Computed values

TiNa2TeO6 (R-3, rhombohedral) by r²SCAN+D3(BJ)-ATM → atomic volume 11 Å^3/atom
ordered Mg0.8Cd0.2Te (R3m, rhombohedral) by r2SCAN meta-GGA → atomic volume 34 Å^3/atom
Nb3Te4 (P63/m, hexagonal) by r2SCAN meta-GGA → atomic volume 26 Å^3/atom; vs experiment: volume = 25.69 Å³/atom (diffraction)
SrNi3O4 (Pm-3n) by r2SCAN meta-GGA → atomic volume 11 Å^3/atom
GaSnInTe3 (Fmm2, orthorhombic) by DFT-LDA → atomic volume 28 Å^3/atom
Cd5ZnBa5 (Amm2, orthorhombic) by r2SCAN meta-GGA → atomic volume 36 Å^3/atom
Cu3AgO4 (Pmmm) by r2SCAN meta-GGA → atomic volume 12 Å^3/atom
ordered Sn0.6Si0.4 (Imma, orthorhombic) by DFT-LDA → atomic volume 27 Å^3/atom